Calculated properties

Ge2 Mn2 Pr1 (I4/mmm, no. 139) by DFT-r2SCAN → density of states within about 0.2 eV of the Fermi level 0.715 states/eV per atom, spin polarisation near the Fermi level 12.40 %, largest spin moment on one atom 3.931 μB [measured: ordered moment 3.23 μB (for Mn, 10 K, neutron diffraction)]
B4 Mg1 (001) (Pnma, no. 62), film thickness 7.4 Å by DFT (LDA) (remark: doubtful: it includes the strain energy of another functional's geometry) → surface energy 2.45 J/m²
Au2 Mg1 Sc1 Si2 (11-20) (P-6m2, no. 187), film thickness 8.4 Å by HSEsol+SOC (remark: doubtful: it includes the strain energy of another functional's geometry) → surface energy 1.59 J/m²
Cu2 Ru1 Ta1 (100) (I4/mmm, no. 139), film thickness 9.1 Å by DFT-r2SCAN → mean distance to the nearest neighbour 2.527 Å, distance between the film's outermost nuclei 7.207 Å, shortest distance between two atoms 2.463 Å